DFT results

Task: estimate the HSE06 result for PbFCl-type BrFSr (-3% strain along [110], no Poisson relaxation).
Answer: calculated band gap 6.5 eV

Q: What does GW (G0W0 from PBE) give for trigonal BeSSe2Zn2 (space group P3m1)?
A: The calculated band gap is 3.0 eV.

Q: What does HSE06@PBE give for tetragonal H8KLi3N4 (space group I-4)?
A: The calculated band gap is 3.7 eV.

Task: estimate the HSE06@PBE result for InGa2AlP4 (space group Cm) (-1% biaxial strain in the (010) plane).
Answer: calculated band gap 2.1 eV

Q: What does HSE06@PBE give for monoclinic Ge4S2SeTe (space group Pm) (+2% biaxial strain parallel to (001))?
A: The calculated band gap is 1.2 eV.

Q: What does LDA give for tetragonal BiNaO6Sn2 (space group P4mm) (pressure: 1.5 GPa)?
A: The calculated band gap is 1.3 eV.

Q: What does PBE give for GeSi4 (space group Imma) (on the lattice of SnSi4)?
A: The calculated band gap is 0.6 eV.
In the lab, Si0.8Ge0.2 (alloy, amorphous) shows an optical gap of 1.62 eV (film, hydrogenated (a-Si1-xGex:H), glow discharge).

Task: estimate the revPBE result for orthorhombic Si4TiV (space group F222).
Answer: calculated band gap 0.0 eV

Q: What does HSE03 give for GeBi4Te7 (space group P-3m1)?
A: The calculated band gap is 0.6 eV.
Experiment gives GeBi4Te7 (P-3m1) a band gap of 0.21 eV (powder, temperature dependence of resistivity in the intrinsic region).

Q: What does RPBE give for hexagonal ordered NbS0.5Se1.5 (space group P-6m2) (+0.5% biaxial strain parallel to (0001))?
A: The calculated band gap is 0.0 eV.

Q: What does HSE06@PBE give for monoclinic ordered GaSe0.875S0.125 (space group Cm) (+2.25% [100]/[010] shear strain)?
A: The calculated band gap is 1.6 eV.

Q: What does GW (G0W0 from LDA) give for HfSSe (space group P3m1)?
A: The calculated band gap is 1.1 eV.

Task: estimate the PBE+D3(BJ) result for W3NbSe6Te2 (space group P3m1).
Answer: calculated band gap 0.0 eV

Task: estimate the r²SCAN result for trigonal As4Ga5In3N4 (space group P3m1) (ε_[1-100] = +1.5%, uniaxial).
Answer: calculated band gap 0.0 eV

Task: estimate the LDA result for rhombohedral Al2BaHfO6 (space group R32).
Answer: calculated band gap 3.0 eV

Q: What does LDA give for tetragonal Cd6S7Zn (space group I-4m2) (-3% biaxial strain parallel to (110))?
A: The calculated band gap is 1.0 eV.

Q: What does PBEsol give for monoclinic Cd2S6SeTeZn6 (space group Pm) (+3% biaxial strain parallel to (100))?
A: The calculated band gap is 0.4 eV.

Task: estimate the PBE0@PBE result for GeSi3 (space group P3m1) (+1.6% uniaxial strain along [0001]).
Answer: calculated band gap 1.5 eV

Task: estimate the PBE0 result for orthorhombic GeHf2O8Sn (space group Cmm2) (pressure: 8 GPa).
Answer: calculated band gap 5.1 eV

Q: What does HSE06@PBE give for tetragonal As2MgNa2Zn (space group P-4m2) (-2% biaxial strain parallel to (001))?
A: The calculated band gap is 1.4 eV.

Q: What does HSE06 give for monoclinic bismuth antimonide (space group P2/m) (+4.5% [001]/[010] shear strain)?
A: The calculated band gap is 0.0 eV.

Task: estimate the PBEsol result for fluorite-type Al2Cu (space group Fm-3m) (+1% biaxial strain in the (111) plane, other dimensions held).
Answer: calculated band gap 0.0 eV
As measured, unstrained Al2Cu (Al2Cu type, I4/mcm) has a band gap of 0 eV (a metal, no gap).

Q: What does HSE06 give for tetragonal ordered PbS0.5Se0.5 (space group P4/mmm) (+2.4% biaxial strain parallel to (110))?
A: The calculated band gap is 0.6 eV.
Experiment gives unstrained PbS0.5Se0.5 (alloy, Fm-3m) a band gap of 0.33 eV (300 K).

Task: estimate the HSE03 result for cubic GaMo4Se8 (space group F-43m).
Answer: calculated band gap 0.0 eV

Q: What does PBEsol give for orthorhombic AlBi2O6Ti (space group Amm2) (ε_[010] = +1%, uniaxial)?
A: The calculated band gap is 0.0 eV.

Task: estimate the HSE06 result for monoclinic AlIn6N3Sb4 (space group Cm) (pressure: 0.5 GPa).
Answer: calculated band gap 0.0 eV

Task: estimate the GW (G0W0 from PBE) result for tetragonal zirconium oxide.
Answer: calculated band gap 5.5 eV
Experimentally, it has a band gap of 5.8 eV (tetragonal).

Task: estimate the rev-vdW-DF2 result for monoclinic O2SnZn (space group C2/m).
Answer: calculated band gap 0.4 eV

Task: estimate the HSE03 result for MgGa2SiO6 (space group P-6m2).
Answer: calculated band gap 1.6 eV

Q: What does r²SCAN give for cubic CInMn3 (space group Pm-3m) (nonmagnetic calculation)?
A: The calculated band gap is 0.0 eV.

Task: estimate the TPSS result for Ta3W2Pt5 (space group P4/mmm) (-2.25% biaxial strain in the (001) plane, other dimensions held).
Answer: calculated band gap 0.0 eV

Q: What does rSCAN give for monoclinic ordered Ta0.2Nb0.8C (space group C2/m) (at the lattice parameters of TaNb4N5)?
A: The calculated band gap is 0.0 eV.